First-principles data

| compound | space group | method | longitudinal speed of sound in a polycrystal [km/s] | transverse speed of sound in a polycrystal [km/s] | elastic Debye temperature [K] | experiment |
|---|---|---|---|---|---|---|
| alpha-Cr | - | PET-MAD-S 1.6 (machine-learned potential) | 6.518 | 4.040 | 588.5 | longitudinal speed of sound = 6608 m/s, or 6.608 km/s (293 K), transverse speed of sound = 4 km/s (at 293 K), Debye temperature = 606 K (compiled low-temperature limit) |
| L12 Cu3Ag | Pm-3m | EAM (force field) | 4.753 | 2.289 | 323.6 | - |
| MoO3 | Pm-3m | GGA-PBEsol | 9.297 | 5.150 | 715.5 | MoO3 (Pnma): Debye temperature = 340 K (calorimetric, specific heat) |
| zinc-blende CdSe | F-43m | PET-OMAD-S (machine-learned potential) | 3.525 | 1.591 | 175.6 | CdSe (P63mc): longitudinal speed of sound = 3.63 km/s, Debye temperature = 180 K; CdSe (hexagonal, class 6mm, P63mc): transverse speed of sound = 1540 m/s (piezoelectrically stiffened shear mode v4D) |
| Cs2HfI6 | Fm-3m | MACE-MPA-0 (machine-learned potential) | 1.515 | 0.832 | 75.84 | - |
| RbKCa2F6 | Fm-3m | SevenNet-l3i5 (machine-learned potential) | 5.291 | 3.019 | 379.5 | - |
| GaBP2 | I212121 | PET-OMat-S (machine-learned potential) | 7.539 | 4.592 | 602.5 | - |
| half-Heusler YAuSn | F-43m | MACE-MPA-0 (machine-learned potential) | 3.914 | 2.063 | 233.0 | - |